DFT results

Hf₂TaTiCr₈ (P4̄m2, #115) | MACE-MPA-0 (machine-learned potential) | V/N: 14 A^3/atom
Mo₂VSi₂ (P4/mbm, #127), biaxial ε∥ = +1.2%, (001) plane | GGA-PBEsol | V/N: 14 A^3/atom
InCuO (P2₁/m, #11), 4.5 GPa | GGA-PBEsol | electronic DOS in a window of about ±0.4 eV centered on the Fermi energy: 0.186 states/eV per atom
ScZnGaO₄ (R3m, #160), biaxial ε∥ = +2.4%, (0001) plane | PET-OMAD-S+D3(BJ) (machine-learned potential) | V/N: 11 A^3/atom
K2AgAuSe2 (C2/m) | GGA-PBEsol | formation enthalpy: -0.7 eV per atom
InSb (Cmcm, #63), +4.5% shear deformation between [010] and [100] | TM (remark: doubtful: it relaxed to a cell whose proportions differ from the given one's by over 8%) | electronic DOS in a window of about ±0.4 eV centered on the Fermi energy: 0.379 states/eV per atom | strain energy per atom: 5.617 meV atom⁻¹ | σ_shear: 1.421 GPa
K₅AuP₂ (R3̄m, #166) | GGA-PBEsol | formation enthalpy: -0.4 eV per atom
HgZn₆Te₇ (R3m, #160) | MACE-MPA-0 (machine-learned potential) | stiffness matrix element C44: 16.63 GPa | VRH Poisson's ratio: 0.310 | longitudinal wave speed cL in a polycrystal: 3.474 km/s | aggregate shear-wave velocity VS: 1.822 km/s | θD from elastic constants: 193.5 K
WCo2Pt (I-4m2), spins ferromagnetic | GGA-PBEsol | formation enthalpy: -0.1 eV per atom
Pt₂ZnGe₂ (P3̄m1, #164), 4 GPa | r²SCAN | electronic DOS in a window of about ±0.2 eV centered on the Fermi energy: 0.381 states/eV per atom
SrPt₄Sn (F4̄3m, #216) | GGA-PBEsol | mass per unit volume: 14.67 g cm⁻³ | average nearest-neighbor distance: 2.852 angstrom | lattice parameter a: 7.645 angstrom | average of the 6 shortest interatomic distances from the Pt site: 2.703 angstrom
Ta₂MoGe₂Si₄ (C2, #5), 12 GPa | r²SCAN | lattice parameter a: 4.675 angstrom | unit-cell edge length b: 8.178 angstrom | unit-cell edge length c: 6.506 angstrom | mass per unit volume: 9.555 g cm⁻³ | average nearest-neighbor distance: 2.525 angstrom | smallest first-neighbour distance of molybdenum: 2.526 angstrom
Ga₂AlB₂N₅ (Imm2, #44), +3.6% shear deformation between [010] and [001] | GGA-PBEsol (remark: doubtful) | electron effective mass m*: 0.42 m_e
CsCl-type CaO | HSE | computed smallest direct gap: 4.845 eV | mh* (harmonic average over directions): 0.726 m_e; vs expt.: CaO (NaCl type, Fm-3m): smallest direct gap 6.88 eV (single crystal, 2 K, direct gap at X point)
ordered Hf₀.₂₅Zr₀.₂₅Ti₀.₅Te₂ (P2/m, #10) | r2SCAN+D3(BJ) | smallest first-neighbour distance of zirconium: 2.869 angstrom | longest Zr–neighbour distance in the first coordination sphere: 2.880 angstrom
Co₃CuAl₄ (Pmmm, #47) | r²SCAN | electronic DOS in a window of about ±0.2 eV centered on the Fermi energy: 0.284 states/eV per atom | spin polarization near the Fermi level: 11.80 % | largest single-site spin moment (m_max): 0.946 μ_B
C₈H₁₈N₂Te₄ (C2/m, #12), biaxial ε∥ = -1.5%, (100) plane | DFT-LDA | computed smallest direct gap: 1.126 eV
Mg₂MnN₃ (P1̄, #2) | GGA-PBEsol | largest single-site spin moment (m_max): 0.932 μ_B
CsSbCl₆ (R3̄m, #166) | rMGGAC | computed band gap: 2.8 eV
C₇H₁₆F₃NO₃S (P1̄, #2), 1 GPa | HSE06+D3 | V/N: 9 A^3/atom; vs expt.: C7H16F3NO3S (P-1) at ambient pressure: volume 10.01 Å³/atom (173 K, diffraction)
monoclinic benzene (C₆H₆) (P2₁/c, #14), 2 GPa | HSE06+D3 (remark: doubtful) | mh* (harmonic average over directions): 1.973 m_e
BeCd5Se6 (P3m1) | r²SCAN | formation enthalpy: -0.7 eV per atom
LaAgGa (P6₃/mmc, #194) | GGA-PBEsol (remark: without LO-TO splitting) | maximum zone-center phonon frequency (no LO-TO splitting): 172 cm^-1
Yb3InN2 (P63/mmc) | r²SCAN | V/N: 19 A^3/atom